Formula, Symmetry, Functional, Remark, Result, experiment
lithium hexafluorozirconate, P-31m, hybrid DFT (HSE06), -, formation energy per atom -3.58 eV per atom, -
AlAsGa3N3, Cm, DFT (LDA), -, electronic density of states near the Fermi level (within about 0.2 eV) 0.055 states/eV per atom, -
gallium(III) phosphide, P42/mnm, DFT-PBEsol, without LO-TO splitting, highest phonon wavenumber at q = 0 (without LO–TO splitting) 394 cm-1, "GaP (zinc blende, F-43m): highest zone-centre phonon 367 cm⁻¹ (Raman spectroscopy)"
CoH6Sc, R-3m, TPSS, -, formation energy per atom -0.19 eV per atom, -
Eu4SSe2Te, Cmmm, hybrid DFT (HSE06), -, total magnetic moment per atom 3.50 μB/atom, -
Mg2LuNbO6, R3, DFT (r2SCAN), doubtful, CBM effective mass 2.29 m₀, -
Ag2AuF6Li3, C2/m, r²SCAN+D3(BJ)-ATM, -, CBM effective mass 1.19 m₀, -
As2CaCoRu, I-4m2, DFT (LDA), -, electronic density of states near the Fermi level (within about 0.2 eV) 0.461 states/eV per atom, -